crystal; symmetry; case; method; remark; volume [Å³ per atom]; expt.
NiCu₄; I4/m; -; EAM (force field); -; 11.8; -
CdSbS2Br; C2/m; -; r2SCAN+rVV10+SOC; -; 24.5; volume 24.56 Å³/atom (293 K, diffraction)
Ti4TaV3Mn2; Amm2; +1% uniaxial strain along [100]; PET-OMAD-S (machine-learned potential); -; 14.0; -
MgCdSi₂P₄; I-4; -; LDA; -; 20.3; -
V₂Ru; P4/mmm; -; LDA; -; 12.8; -
SrPdF₆; Fm-3m; +2% biaxial strain in the (001) plane; PET-MAD-S 1.6 (machine-learned potential); -; 20.7; -
BeCu2SiSe4; I-42m; -; optPBE-vdW; -; 20.6; -
MnFeAl; P4/nmm; -; HSE; doubtful; 14.5; -